When C₃MoNbW (space group P3m1) is calculated with DFT (r2SCAN), the density is 10.59 g/cm³, the mean distance to the nearest neighbour is 2.182 Å, the lattice constant a is 3.108 Å, the lattice constant c is 7.660 Å and the mean distance from the Mo site to its 6 nearest neighbours is 2.202 Å.
When Zr3Ti3In2C2 (space group P4mm) is calculated with DFT-PBE, the density is 6.422 g/cm³, the mean distance to the nearest neighbour is 2.356 Å, the lattice constant a is 4.437 Å and the lattice constant c is 8.811 Å.
We ran DFT-PBEsol on O₆Pb₂RuTi (space group I4/m) and found that its density is 9.070 g/cm³, its mean distance to the nearest neighbour is 2.100 Å, its lattice constant a is 5.535 Å, its lattice constant c is 7.879 Å and its mean distance from the Ti site to its 6 nearest neighbours is 1.963 Å.
When B₂NP (space group Amm2) is calculated with r²SCAN+D3(BJ), the density is 2.207 g/cm³, the mean distance to the nearest neighbour is 1.577 Å, the lattice constant a is 7.053 Å, the lattice constant b is 2.831 Å, the lattice constant c is 15.06 Å and the mean distance from the P site to its 3 nearest neighbours is 1.785 Å.
We ran DFT-PBEsol on rock-salt TiN (space group Fm-3m) (-0.75% biaxial strain in the (001) plane) and found that its density is 5.593 g/cm³, its mean distance to the nearest neighbour is 2.087 Å, its shortest distance from Ti to its first shell of neighbours is 2.087 Å, its longest distance from Ti to its first shell of neighbours is 2.110 Å and its strain normal to the (001) plane is 0.352 %. As measured, unstrained TiN (cubic, Fm-3m) has a density of 5.4 g/cm³ (293 K).
We ran DFT-PBE on face-centered cubic Co and found that its density is 8.983 g/cm³, its mean distance to the nearest neighbour is 2.488 Å, its lattice constant a is 3.519 Å and its mean distance from the Co site to its 12 nearest neighbours is 2.488 Å. In experiments on it, the density is 8.67 g/cm³ (cubic, single crystal, 298 K, X-ray diffraction) and a = 3.54 Å (γ, fcc, high-temperature phase).
When Pd2CuIn (space group P3m1) is calculated with DFT-PBEsol, the density is 10.28 g/cm³, the mean distance to the nearest neighbour is 2.665 Å, the lattice constant a is 2.899 Å, the lattice constant c is 26.06 Å and the mean distance from the Pd site to its 12 nearest neighbours is 2.793 Å.
We ran PBE+D3(BJ) on Bi₂SSb₂Se₃Te₂ (space group R3m) and found that its density is 6.942 g/cm³, its mean distance to the nearest neighbour is 2.853 Å, its lattice constant a is 8.286 Å and its lattice constant c is 28.62 Å.
When GeSc₂Se₂Te₂ (space group I4̄m2) is calculated with DFT-PBEsol, the density is 5.337 g/cm³, the mean distance to the nearest neighbour is 2.771 Å, the lattice constant a is 5.598 Å, the lattice constant c is 11.43 Å and the mean distance from the Sc site to its 6 nearest neighbours is 2.792 Å.
We ran DFT-PBE on CoGa₅Lu (space group P4/mmm) and found that its density is 8.134 g/cm³, its mean distance to the nearest neighbour is 2.606 Å, its lattice constant a is 4.197 Å, its lattice constant c is 6.752 Å and its mean distance from the Lu site to its 12 nearest neighbours is 2.959 Å. In experiments on it, a = 4.184, c = 6.718 Å (HoCoGa5-type tetragonal, single crystal).
We ran DFT-PBE on B2 LaMg (space group Pm-3m) and found that its density is 4.359 g/cm³, its mean distance to the nearest neighbour is 3.431 Å, its lattice constant a is 3.962 Å and its mean distance from the La site to its 8 nearest neighbours is 3.431 Å. In the lab, it shows a = 3.965 Å (CsCl type, 298 K).
When Li2PbIn (space group I4/mmm) is calculated with DFT-PBE, the density is 6.544 g/cm³, the mean distance to the nearest neighbour is 3.001 Å, the lattice constant a is 9.955 Å and the lattice constant c is 6.881 Å.
When HgI₄Pb (space group R3̄m) is calculated with PBE+D3(BJ), the density is 6.545 g/cm³, the mean distance to the nearest neighbour is 3.138 Å, the lattice constant a is 4.399 Å, the lattice constant c is 41.58 Å and the mean distance from the Hg site to its 6 nearest neighbours is 3.056 Å.
When half-Heusler BiPtY (uniaxially strained by -0.8% along [001]) is calculated with DFT-PBEsol, the density is 11.18 g/cm³, the mean distance to the nearest neighbour is 2.876 Å, the shortest distance from Pt to its first shell of neighbours is 2.876 Å, the longest distance from Pt to its first shell of neighbours is 2.876 Å and the mean transverse strain is 0.248 %.
We ran DFT-PBEsol on Ir₃Mn (space group P6₃/mmc) (remark: not the ground state) and found that its density is 19.61 g/cm³, its mean distance to the nearest neighbour is 2.630 Å, its lattice constant a is 5.371 Å, its lattice constant c is 4.281 Å and its mean distance from the Ir site to its 12 nearest neighbours is 2.666 Å.
We ran DFT-PBEsol on B1 ClLi ((001) biaxial strain, ε = -1%) and found that its density is 2.197 g/cm³, its mean distance to the nearest neighbour is 2.507 Å, its shortest distance from Cl to its first shell of neighbours is 2.507 Å, its longest distance from Cl to its first shell of neighbours is 2.549 Å and its strain normal to the (001) plane is 0.678 %. Measurements on unstrained ClLi (rock-salt, Fm-3m) find a density of 2.07 g/cm³.
When IrSi (space group P2₁3) (uniaxially strained by +0.5% along [001]) is calculated with DFT-PBEsol, the density is 13.82 g/cm³, the mean distance to the nearest neighbour is 2.464 Å, the shortest distance from Si to its first shell of neighbours is 2.464 Å, the longest distance from Si to its first shell of neighbours is 2.945 Å and the mean transverse strain is -0.174 %. When unstrained IrSi (Pnma) is measured, the density is 13.1 g/cm³.
We ran DFT (r2SCAN) on S₃SeSnW (space group Ima2) and found that its density is 5.495 g/cm³, its mean distance to the nearest neighbour is 2.443 Å, its lattice constant a is 7.845 Å, its lattice constant b is 10.79 Å, its lattice constant c is 6.822 Å and its mean distance from the W site to its 6 nearest neighbours is 2.440 Å.
When O₆Pb₂TiZr (space group P4/mmm) is calculated with DFT-PBE, the density is 7.938 g/cm³, the mean distance to the nearest neighbour is 2.163 Å, the lattice constant a is 4.094 Å, the lattice constant c is 8.107 Å and the mean distance from the Zr site to its 6 nearest neighbours is 2.073 Å.
We ran PBE+D3(BJ) on S₂Sn (space group Pa3̄) and found that its density is 4.824 g/cm³, its mean distance to the nearest neighbour is 2.584 Å, its lattice constant a is 6.314 Å and its shortest distance from Sn to another atom is 2.584 Å. As measured, S2Sn (α) has a density of 4.5 g/cm³.
When ordered Mg₀.₇₅Zn₀.₂₅O (space group P4/mmm) is calculated with DFT-PBE, the density is 4.297 g/cm³, the mean distance to the nearest neighbour is 2.126 Å, the lattice constant a is 3.025 Å, the lattice constant c is 8.546 Å and the shortest distance from Zn to another atom is 2.139 Å.
When BHfMn (space group P6̄2m) is calculated with DFT-PBEsol, the density is 11.31 g/cm³, the mean distance to the nearest neighbour is 2.336 Å, the lattice constant a is 6.162 Å, the lattice constant c is 3.273 Å and the mean distance from the Mn site to its 12 nearest neighbours is 2.554 Å.
When Hf₂IrNi (space group P4/mmm) is calculated with DFT-PBEsol, the density is 15.61 g/cm³, the mean distance to the nearest neighbour is 2.741 Å, the lattice constant a is 3.107 Å, the lattice constant c is 6.697 Å and the mean distance from the Ir site to its 8 nearest neighbours is 2.807 Å.
When InN₃ScY (space group C2/m) (C2/m site ordering, fraction of unlike pairs = 57%) is calculated with DFT (r2SCAN), the density is 6.199 g/cm³, the mean distance to the nearest neighbour is 2.287 Å, the lattice constant a is 10.39 Å, the lattice constant b is 4.736 Å, the lattice constant c is 6.671 Å and the β of the conventional cell is 108.5 °.
We ran DFT-PBEsol on Co₂Cu (space group P3̄m1) and found that its density is 9.379 g/cm³, its mean distance to the nearest neighbour is 2.411 Å, its lattice constant a is 2.465 Å, its lattice constant c is 6.105 Å and its mean distance from the Cu site to its 12 nearest neighbours is 2.499 Å.
We ran DFT-PBEsol on Li2TiWO6 (space group P4/m) and found that its density is 5.378 g/cm³, its mean distance to the nearest neighbour is 1.987 Å, its lattice constant a is 5.255 Å, its lattice constant c is 3.819 Å and its mean distance from the Ti site to its 6 nearest neighbours is 1.949 Å.
We ran DFT-PBE on Mn3GaN (space group Pm-3m) (+1.5% biaxial strain in the (001) plane) and found that its density is 7.519 g/cm³, its mean distance to the nearest neighbour is 2.050 Å, its shortest distance from Mn to its first shell of neighbours is 1.872 Å, its longest distance from Mn to its first shell of neighbours is 1.915 Å and its strain normal to the (001) plane is -0.769 %.
When Cs3AuS (space group P63/mmc) is calculated with DFT (r2SCAN), the density is 4.061 g/cm³, the mean distance to the nearest neighbour is 3.437 Å, the lattice constant a is 8.324 Å, the lattice constant c is 8.555 Å and the mean distance from the Au site to its 6 nearest neighbours is 4.162 Å.
We ran DFT-PBEsol on K₂MoO₆Ti (space group Amm2) and found that its density is 4.228 g/cm³, its mean distance to the nearest neighbour is 1.968 Å, its lattice constant a is 7.748 Å, its lattice constant b is 5.657 Å, its lattice constant c is 5.699 Å and its mean distance from the Mo site to its 4 nearest neighbours is 1.816 Å.
When O₈SiTiZr₂ (space group Cmm2) is calculated with DFT-PBEsol, the density is 4.935 g/cm³, the mean distance to the nearest neighbour is 1.894 Å, the lattice constant a is 6.496 Å, the lattice constant b is 6.558 Å, the lattice constant c is 6.104 Å and the mean distance from the Zr site to its 6 nearest neighbours is 2.085 Å.
We ran DFT-PBEsol on HfN₂Nb (space group P6̄m2) and found that its density is 11.18 g/cm³, its mean distance to the nearest neighbour is 2.232 Å, its lattice constant a is 2.994 Å, its lattice constant c is 5.732 Å and its mean distance from the Hf site to its 6 nearest neighbours is 2.271 Å.
When Ca₂O₆TiV (space group P4/mmm) is calculated with DFT (r2SCAN), the density is 4.088 g/cm³, the mean distance to the nearest neighbour is 2.063 Å, the lattice constant a is 3.812 Å, the lattice constant c is 7.683 Å and the mean distance from the Ca site to its 12 nearest neighbours is 2.703 Å.